DFT results

Ga7AlSe5S3 (P3m1) (at p = 2 GPa) was studied in HSE06+D3, where its V/N equals 22 Å³ per atom.

Within PET-OMat-S (machine-learned potential), Hf3Zr3VBi2 (P-62m) is found to have a V/N of 23 Å³ per atom.

Mo2Ir3Zn (P4/mmm) was studied in r2SCAN, where its heat of formation equals -0.3 eV per atom.

Ca10SeSTe8 (C222) was studied in HSE06, where its calculated VBM–CBM gap equals 3.2 eV.

Within rev-vdW-DF2, Hf2PtSe6 (R-3) is found to have a calculated VBM–CBM gap of 0.6 eV.

Nb2VPt (P4_2/mmc) (FM ordering) was studied in LDA, where its calculated VBM–CBM gap equals 0.0 eV.

Within vdW-DF-cx, tetragonal beta-Bi2O3 is found to have a CBM effective mass of 0.41 m₀.

Within CHGNet 0.3.0 (machine-learned potential), Au (I4/mmm) is found to have a V/N of 18 Å³ per atom. Measurements on Au (Fm-3m) find a volume of 16.96 Å³/atom (diffraction).

Within LDA, TaIrAgAl (F-43m) is found to have a V/N of 15 Å³ per atom.

Within r2SCAN, La4Au3Cu (Pmm2) (fixed La4Ir3Cu cell) is found to have a DOS within ~0.2 eV of EF of 0.774 states/eV per atom.

Within PBEsol+SOC, Co2Mg3 (P-3m1) is found to have a net magnetization of 0.4 Bohr magnetons per atom.

Within r2SCAN, Pt7Ge (Fm-3m) (+1% uniaxial deformation along [110]) is found to have a mass density of 19.48 g/cm^3, a nearest-neighbor distance averaged over all atoms of 2.776 Å, a minimum first-shell coordination distance d_min of Ge of 2.776 Å, a largest Ge–ligand distance in the first coordination shell of 2.814 Å and a ⟨ε⊥⟩ of -0.420 %.

purple plague (AuAl2) (Fm-3m) (-1% uniaxial deformation along [110]) was studied in HSE06, where its DOS within ~0.2 eV of EF equals 0.259 states/eV per atom and its mean Fermi speed equals 12.75 10⁵ m/s.

Pt (R-3m) (biaxial ε∥ = -1%, (0001) plane) was studied in r2SCAN, where its out-of-plane strain normal to (0001) equals 1.133 %.

Cs2In3I2Br3 (C2/m) was studied in HSE06, where its calculated Eg^dir equals 2.873 eV and its directionally averaged hole effective mass (harmonic mean) equals 0.903 m₀.

Fe2Pt3Co2 (C2/m) was studied in PBEsol+DMFT, where its calculated VBM–CBM gap equals 0.0 eV.

Within PBEsol, CsRbK4I6 (C2/m) is found to have a CBM effective mass of 0.32 m₀.

Zr5Tl (Cmmm) was studied in AM05, where its DOS within ~0.2 eV of EF equals 1.185 states/eV per atom.

Within HSE06, layered double perovskite Cs4CdBi2Cl12 is found to have a calculated VBM–CBM gap of 4.0 eV. Experiment gives it an optical gap of 3.33 eV (powder, diffuse reflectance).

Within LDA, Ag3NbP2Cl2 (Fmm2) is found to have a V/N of 18 Å³ per atom.

Within PBEsol, Sr4AuAg3 (Pmm2) (fixed Sr4AuZn3 cell) is found to have a ΘD (elastic) of 176.7 K.

Within HSE06+D3, C8H10ClNO (P-1) is found to have a CBM effective mass of 3.25 m₀.

Within vdW-DF2, ZrSe2 (R-3m) is found to have a V/N of 29 Å³ per atom.

InCoS2 (R-3m) was studied in MACE-MPA-0 (machine-learned potential), where its elastic stiffness constant C44 equals 7.84 GPa, its Poisson's ratio νH in the Hill approximation equals 0.357, its longitudinal sound velocity vl (polycrystalline) equals 3.541 km/s, its vt (polycrystal) equals 1.672 km/s and its ΘD (elastic) equals 208.7 K.

GaAlO3 (P2/m) was studied in HSE06 (remark: doubtful: it includes the strain energy of another functional's geometry), where its heat of formation equals -2.5 eV per atom.

SrO6Br2 (C2/c) (fixed BaO6Br2 cell) was studied in HSE06 (remark: doubtful), where its directionally averaged hole effective mass (harmonic mean) equals 3.958 m₀.

Within PET-OMat-S (machine-learned potential), Ti2Ru7 (Fmmm) is found to have a V/N of 15 Å³ per atom.

RbHg2ScTe4 (I222) (+2.25% shear deformation between [010] and [100]) was studied in MACE-MPA-0 (machine-learned potential), where its strain energy Es equals 0.583 meV/atom and its τ equals 0.194 GPa.

Within r2SCAN, ZnAl2SnN4 (Pm) is found to have a heat of formation of -0.8 eV per atom.

HfPd4Al3 (R-3m) was studied in WC (remark: doubtful: it includes the strain energy of another functional's geometry), where its heat of formation equals -0.8 eV per atom.

Within r2SCAN, RaSrBiSbO6 (F-43m) is found to have a CBM effective mass of 0.33 m₀.

RuPt4NiAl4 (Amm2) was studied in HSE12s (remark: doubtful), where its V/N equals 15 Å³ per atom.